DFT (PBEsol) run on La₂Zn₂GeSn [#38] finished: a-axis length = 8.671 Å, cell parameter along the b axis = 4.366 Å, unit cell dimension c = 7.569 Å, density = 6.953 g/cm^3, mean nearest-neighbour distance = 2.775 Å, average distance from Sn to its 3 nearest neighbors = 2.522 Å
r2SCAN meta-GGA run on Sr4ZnIn [P4/mmm], +1.2% uniaxial strain along [001] finished: a-axis length = 3.998 Å, unit cell dimension c = 14.74 Å, density = 3.740 g/cm^3, mean nearest-neighbour distance = 3.436 Å, minimum distance from Zn to its nearest neighbors = 3.382 Å, longest Zn–neighbour distance in the first coordination sphere = 3.382 Å
r2SCAN meta-GGA run on CdHgSe2 [Cm], -0.75% biaxial strain in the (001) plane finished: a-axis length = 15.97 Å, cell parameter along the b axis = 4.328 Å, unit cell dimension c = 7.567 Å, density = 6.729 g/cm^3, mean nearest-neighbour distance = 2.656 Å, minimum distance from Cd to its nearest neighbors = 2.650 Å
r2SCAN meta-GGA run on Mg₂Zn₂SSe₃ [#156], uniaxial [112̄0] strain of +2% finished: a-axis length = 4.045 Å, unit cell dimension c = 13.25 Å, density = 3.910 g/cm^3, mean nearest-neighbour distance = 2.457 Å, minimum distance from S to its nearest neighbors = 2.424 Å, longest S–neighbour distance in the first coordination sphere = 2.457 Å
r2SCAN meta-GGA run on SrCaRh₄Sn₄ [#65], uniaxial [001] strain of +3% finished: a-axis length = 6.209 Å, cell parameter along the b axis = 11.26 Å, unit cell dimension c = 6.419 Å, density = 7.505 g/cm^3, mean nearest-neighbour distance = 2.767 Å, minimum distance from Sn to its nearest neighbors = 2.598 Å
DFT (PBEsol) run on MgHf4Zn [P4/mmm] finished: a-axis length = 3.142 Å, unit cell dimension c = 12.46 Å, density = 10.85 g/cm^3, mean nearest-neighbour distance = 2.966 Å, average distance from Hf to its 12 nearest neighbors = 3.077 Å
r2SCAN meta-GGA run on Mg2RuGa3 [R-3m] finished: a-axis length = 5.235 Å, unit cell dimension c = 12.43 Å, density = 6.062 g/cm^3, mean nearest-neighbour distance = 2.688 Å, average distance from Ga to its 12 nearest neighbors = 2.816 Å
r2SCAN meta-GGA run on La₄Mg₃Ga [#166], under 2 GPa pressure finished: a-axis length = 5.446 Å, unit cell dimension c = 26.75 Å, density = 5.062 g/cm^3, mean nearest-neighbour distance = 3.265 Å, minimum distance from Ga to its nearest neighbors = 3.211 Å, longest Ga–neighbour distance in the first coordination sphere = 3.298 Å
r2SCAN meta-GGA run on Ba6SrCa2Zn3 [Cmm2], +1.5% biaxial strain in the (001) plane finished: a-axis length = 5.772 Å, cell parameter along the b axis = 17.36 Å, unit cell dimension c = 10.82 Å, density = 3.640 g/cm^3, mean nearest-neighbour distance = 3.528 Å, minimum distance from Ca to its nearest neighbors = 3.219 Å
r2SCAN meta-GGA run on La₂TiNbGe₂ [#115], -1% biaxial strain parallel to (001) finished: a-axis length = 4.064 Å, unit cell dimension c = 8.531 Å, density = 6.646 g/cm^3, mean nearest-neighbour distance = 2.848 Å, minimum distance from Nb to its nearest neighbors = 2.737 Å, longest Nb–neighbour distance in the first coordination sphere = 2.873 Å
r2SCAN meta-GGA run on SrAg₅ [#191], +3% biaxial strain parallel to (112̄0) finished: a-axis length = 5.778 Å, unit cell dimension c = 4.766 Å, density = 7.787 g/cm^3, mean nearest-neighbour distance = 2.903 Å, minimum distance from Ag to its nearest neighbors = 2.764 Å, longest Ag–neighbour distance in the first coordination sphere = 2.945 Å; vs experimental value: unstrained SrAg5 (P6/mmm): a = 5.644, c = 4.631 Å (diffraction); unstrained SrAg5 (hexagonal, P6/mmm): density 8.16 g/cm³
r2SCAN meta-GGA run on rhombohedral silver fulminate (AgNCO), under 4 GPa pressure finished: a-axis length = 14.69 Å, unit cell dimension c = 5.629 Å, density = 4.260 g/cm^3, mean nearest-neighbour distance = 1.427 Å, minimum distance from N to its nearest neighbors = 1.170 Å, volumetric change = -11.68 %; vs experimental value: AgNCO (trigonal, R-3) at ambient pressure: a = 15.427, c = 5.726 Å (single crystal, X-ray diffraction), density 3.796 g/cm³ (single crystal, X-ray density, X-ray diffraction)
r2SCAN meta-GGA run on B2 RhAl [Pm-3m] finished: a-axis length = 2.978 Å, density = 8.169 g/cm^3, mean nearest-neighbour distance = 2.579 Å; vs experimental value: a = 2.98 Å (CsCl type), density 8.1 g/cm³ (X-ray)
r2SCAN meta-GGA run on Li2MgSnSe4 [P2/m] finished: a-axis length = 6.701 Å, cell parameter along the b axis = 3.887 Å, unit cell dimension c = 6.822 Å, density = 4.672 g/cm^3, mean nearest-neighbour distance = 2.706 Å, β angle of the conventional unit cell = 109.0 degrees; vs experimental value: Li2MgSnSe4 (orthorhombic): density 3.867 g/cm³ (calculated from X-ray cell)
HSE06+D3 run on β-InSe [P63/mmc], +2% uniaxial strain along [1-100] finished: a-axis length = 4.082 Å, unit cell dimension c = 17.13 Å, density = 5.273 g/cm^3, mean nearest-neighbour distance = 2.643 Å, minimum distance from In to its nearest neighbors = 2.643 Å, longest In–neighbour distance in the first coordination sphere = 2.791 Å; vs experimental value: unstrained InSe (P63/mmc): a = 4.005, c = 16.64 Å; unstrained InSe (hexagonal, P63/mmc): density 5.55 g/cm³
r2SCAN meta-GGA run on MnFe₇ [#225] (remark: doubtful: two programs disagree under PBEsol) finished: a-axis length = 7.361 Å, mean nearest-neighbour distance = 2.603 Å